DFT results

vdW-DF-cx predicts that KNa2S3 in No. 38 (uniaxial ε_[100] = +2.25%, ε⊥ = 0) has an average electron effective mass of 0.52 m0.

PBEsol gives Al6O12W in No. 148 (remark: doubtful) an average electron effective mass of 6.11 m0.

PBEsol gives CdZnS2 in P3m1 a lowest zone-center optical phonon frequency (negative if imaginary) of 52.05 cm^-1.

PBEsol predicts that Cd2F6Pb in No. 139 (biaxially strained by +3% in the (001) plane) has a volume per atom of 15.1 Å³/atom.

PBEsol predicts that AlAs3GaIn in No. 156 has an E_form of -0.29 eV/atom.

PBEsol gives O6Sr2TiZr in No. 225 a volume per atom of 12.9 Å³/atom.

rev-vdW-DF2 predicts that Sn2Ge2SSe3 in Pm has a length of lattice vector a of 4.367 Å, a length of lattice vector b of 4.015 Å, a cell parameter along the c axis of 11.37 Å, a theoretical density of 5.428 g/cm3, a mean nearest-neighbour (NN) spacing of 2.606 Å and a β (conventional cell) of 90.98 deg.

PBE predicts that Sn4S7Se in R3m (+0.75% uniaxial strain along [1-100]) has a calculated minimum direct energy gap of 0.948 eV.

r²SCAN gives Ba3O9TiZr2 in No. 123 (under uniaxial strain of +0.5% in the [110] direction) an average Poisson strain of -0.120 %.

PBEsol gives Ge2Sb2Te5 in Cm (+2.4% uniaxial strain along [001], other dimensions held) an energy relative to the unstrained structure of 3.997 meV atom⁻¹ and a longitudinal stress in uniaxial tension (+) or compression (−) of 1.685 GPa.

SevenNet-0 (machine-learned potential) predicts that CN2VZr2 in No. 164 has an E_form of -1.14 eV/atom.

HSE06 gives In4GaAs5 in R3m a calculated band gap of 0.37 eV. Measurements on Ga0.2In0.8As (alloy, F-43m) find a band gap of 0.51 eV (film, 300 K, direct; epitaxial single crystal on (100) GaAs, n = 1e17-1e18 cm-3, electroreflectance).

PBE predicts that F2NbO in No. 123 has a DOS near EF (about ±0.2 eV) of 0.497 states/eV per atom and an avg. Fermi velocity vF of 4.139 10⁵ m/s.

WC predicts that a nanosheet of HfSe2Te2Zr (uniaxial strain of +2% parallel to the shortest primitive vector) has a vacuum work function of 5.08 eV.

non-SCC DFTB (tight binding) predicts that silicon carbide (SiC) in No. 194 has a volume per atom of 11.5 Å³/atom. In the lab, SiC (R3m) shows a volume of 10.36 Å³/atom (diffraction).

PBE gives BiNbO6Sr2 in No. 123 a volume per atom of 15.7 Å³/atom.